TlSnBr$_{3}$ [Cmcm] by r2SCAN+rVV10 => calculated E$_{gap}$ 1.8 eV
ilmenite-type TlSbO3 [R-3] by an optimally tuned hybrid with spin-orbit coupling => calculated E$_{gap}$ 4.3 eV
Nb$_{2}$SiTe$_{2}$ [I4/mmm] by r2SCAN+rVV10 => calculated E$_{gap}$ 0.0 eV
Cs$_{2}$CaMgCl$_{6}$ [P$\bar{3}$m1] by DFT-HSE06 => calculated E$_{gap}$ 6.7 eV
Mg$_{3}$Pd [P6$_{3}$cm] by DFT-r2SCAN => calculated E$_{gap}$ 0.0 eV
Cd$_{2}$OCl$_{2}$ [P$\bar{3}$m1] by r2SCAN+rVV10 => calculated E$_{gap}$ 1.8 eV
PbZrSi2O8 [I-4] by r2SCAN+rVV10 => calculated E$_{gap}$ 2.0 eV
MgZr [P$\bar{3}$m1] by DFT-r2SCAN => calculated E$_{gap}$ 0.0 eV
Pb$_{2}$BrF$_{3}$ [P$\bar{3}$m1] by DFT-HSE06 => calculated E$_{gap}$ 5.0 eV
LiCaSb [Pnma] by DFT-r2SCAN => calculated E$_{gap}$ 1.0 eV
Cs$_{2}$Li$_{2}$SiO$_{4}$ [P$\bar{1}$] by DFT-r2SCAN => calculated E$_{gap}$ 3.4 eV
caesium silver bismuth chloride double perovskite by vdW-DF3-opt2 => calculated E$_{gap}$ 1.7 eV [measured: band gap 2.77 eV (cubic double perovskite, powder, optical absorption)]
trirutile magnesium ditantalate by DFT-r2SCAN => calculated E$_{gap}$ 3.4 eV [measured: band gap 4.28 eV (absorption edge in optical transmission)]
Sc$_{2}$S$_{3}$ (discandium trisulfide) [R$\bar{3}$c] by DFT-HSE06 => calculated E$_{gap}$ 2.6 eV [measured: Sc2S3 (Fddd): band gap 2.8 eV]
Si2O3Cl2 [C2] by DFT-HSE06 => calculated E$_{gap}$ 7.3 eV
Be$_{2}$Al$_{3}$As$_{3}$I$_{4}$ [P$\bar{4}$2$_{1}$m] by r2SCAN+rVV10 => calculated E$_{gap}$ 2.0 eV
ScGaAl2O6 [R-3] by DFT-r2SCAN => calculated E$_{gap}$ 5.2 eV
Cs2SbF5 [Cmcm] by DFT-r2SCAN => calculated E$_{gap}$ 5.4 eV
Na$_{3}$InCl$_{6}$ [P2$_{1}$/c] by DFT-HSE06 => calculated E$_{gap}$ 5.2 eV
Sn$_{2}$WO$_{5}$ [C2/m] by DFT-HSE06 => calculated E$_{gap}$ 2.9 eV
Ag$_{2}$HgO$_{2}$ [P4$_{3}$2$_{1}$2] by DFT-HSE06 => calculated E$_{gap}$ 1.4 eV
wurtzite beryllium monoxide [P6$_{3}$mc] by r2SCAN+rVV10 => calculated E$_{gap}$ 8.5 eV [measured: band gap 10.5 eV]
YBi3(AsO4)4 [P-4m2] by DD-r2SCANH with spin-orbit coupling => calculated E$_{gap}$ 5.0 eV
Lu$_{2}$O$_{2}$S (lutetium oxysulphide) [P6$_{3}$/mmc] by GW (G0W0@r2SCAN) => calculated E$_{gap}$ 4.6 eV [measured: Lu2O2S (P-3m1): optical gap 4.48 eV (at an unstated temperature, by diffuse reflectance, on a powder)]
Na3TaTe4 [P-43m] by DFT-HSE06 => calculated E$_{gap}$ 2.7 eV
TlAl$_{3}$P$_{2}$Se$_{2}$ [I$\bar{4}$m2] by rev-vdW-DF2 => calculated E$_{gap}$ 1.4 eV
Cd$_{2}$Ga$_{2}$S$_{5}$ [C2] by HSE06+D3 => calculated E$_{gap}$ 3.0 eV
SrPo (strontium polonide) [Fm$\bar{3}$m] by DFT-HSE06 => calculated E$_{gap}$ 2.2 eV
Li$_{2}$GeMoO$_{6}$ [R3] by DFT-HSE06 => calculated E$_{gap}$ 3.8 eV
RaWS$_{4}$ [I$\bar{4}$] by DFT-HSE06 => calculated E$_{gap}$ 2.5 eV
ScGa$_{3}$P$_{4}$ [I$\bar{4}$2m] by DFT-HSE06 => calculated E$_{gap}$ 2.1 eV
La$_{2}$GeCl$_{2}$ [R$\bar{3}$m] by DFT-HSE06 => calculated E$_{gap}$ 0.7 eV